Computed values

According to r2SCAN+rVV10, trigonal PbGd₂Br₂ [P-3m1] has a volume of 32.1 Å³ per atom.
At the r2SCAN level, a random mixed crystal of V₀.₅Mo₀.₅P₄ [C2/c] shows a volume of 16.3 Å³ per atom.
According to r2SCAN, cubic MgS [F-43m] has a volume of 22.7 Å³ per atom. In the lab, MgS (Fm-3m) shows a volume of 17.61 Å³/atom (diffraction).
At the r2SCAN level, a random mixed crystal of Ti₁.₂₅Sc₃.₇₅Ge₃ [P6₃/mcm] shows a volume of 19.0 Å³ per atom.